Computed values

| compound | symmetry | case | theory | remark | calculated energy band gap [eV] | expt. |
|---|---|---|---|---|---|---|
| Ni2GeO4 | Fd-3m | spins ferromagnetic | LDA | - | 0.3 | - |
| lithium metatantalate | R3c | at p = 12 GPa | GGA-PBEsol | - | 4.0 | LiTaO3 (R3c) at ambient pressure: optical gap = 4.64 eV (single crystal, optical absorption) |
| OSeV | Pmn21 | - | r2SCAN+rVV10 | - | 0.0 | - |
| La2FeAlO6 | Fm-3m | - | GGA-PBE | - | 0.4 | - |
| silicon(IV) oxide | Ima2 | +1.5% isotropic strain within the (001) plane | PBE0@PBE | - | 8.1 | unstrained SiO2 (P3221): optical gap = 9.65 eV (low-loss EELS onset) |
| w-boron nitride | P63mc | -0.8% isotropic strain within the (10-10) plane | GW (G₀W₀@PBE) | - | 6.7 | unstrained BN (h-BN, P63/mmc): band gap = 5.9 eV (approximate) |
| wurtzite magnesium telluride | - | -1.5% isotropic strain within the (0001) plane | rSCAN | - | 3.0 | unstrained MgTe (β, wurtzite, P63mc): band gap = 3.49 eV (direct) |
| NiPt | P-6m2 | - | vdW-DF-C09 | - | 0.0 | Pt0.5Ni0.5 (alloy, disordered fcc, Fm-3m): band gap = 0 eV (a metal, no gap) |
| HfMo3N4 | C2/m | +1.2% strain applied along the [100] axis | GGA-PBE | - | 0.0 | - |
| ordered Ge0.25Si0.75O2 | C2 | - | GGA-PBEsol | doubtful | 4.6 | - |
| TaVSe5 | I4mm | at 4.5 GPa | r²SCAN | - | 0.0 | - |
| B2NP | Cmm2 | at 4 GPa | PBEsol0 | - | 1.2 | - |
| strontium titanium trioxide | Amm2 | +1.6% strain applied along the [100] axis | GW (G₀W₀@PBE) | doubtful: the cell may not be fully relaxed | 3.3 | SrTiO3 (perovskite): band gap = 3.2 eV (n-type anode, band-gap light photon energy) |
| CuK2Sb | Cmcm | +1% isotropic strain within the (001) plane | GGA-PBE | - | 1.1 | - |
| AlBN3Sc | P3m1 | - | r2SCAN+rVV10 | - | 1.1 | - |
| ordered Ge0.5Si2.5N4 | I-4 | +1% isotropic strain within the (001) plane | PBE+D3 | - | 3.5 | - |
| NiRu2 | P63/mmc | - | WC | - | 0.0 | - |
| Ge7Si4Sn | P3m1 | +3% isotropic strain within the (0001) plane | HSE06 | - | 0.0 | - |
| zinc silicon nitride | R3m | -2.25% strain applied along the [11-20] axis | HSE06@PBE | - | 2.2 | - |
| AlBi3In2 | P3m1 | - | rSCAN | - | 0.0 | - |
| zinc telluride | F-43m | - | LDA | - | 1.3 | band gap = 2.26 eV (298 K) |
| Al5B2P7 | Imm2 | - | GGA-PBEsol | - | 0.8 | - |
| cerium monocarbide | Fm-3m | - | PBE+D3 | - | 0.0 | - |
| stannite copper zinc tin sulphide | - | -0.8% strain applied along the [001] axis | GGA-PBEsol | - | 0.0 | - |
| rocksalt lanthanum mononitride | Fm-3m | +1.2% strain applied along the [001] axis | revPBE | - | 0.0 | - |
| CoCuMo2 | Pmm2 | at p = 8 GPa | revTPSS | - | 0.0 | - |
| ordered In0.5Ga0.5S | I222 | fixed InGaSe2 cell | r²SCAN | - | 0.7 | - |
| 2H-aluminium nitride | - | - | HSE06@PBE | - | 5.4 | band gap = 6.0 eV (wurtzite, 300 K) |
| zincblende cadmium monosulfide | F-43m | +3% (111) biaxial strain, out-of-plane dimension fixed | GGA-PBE | - | 0.8 | unstrained CdS (sphalerite, F-43m): band gap = 2.42 eV (298 K) |
| ordered PbHgSe0.5Te1.5 | Cm | +2.4% strain applied along the [010] axis | HSE06@PBE | - | 1.1 | - |
| elemental phosphorus | Cmce | at p = 1 GPa | optB86b-vdW | - | 0.0 | P (black phosphorus, Cmce) at ambient pressure: band gap = 0.34 eV (single crystal, literature experiment) |
| YAl2InN4 | I-4m2 | - | LDA | - | 1.0 | - |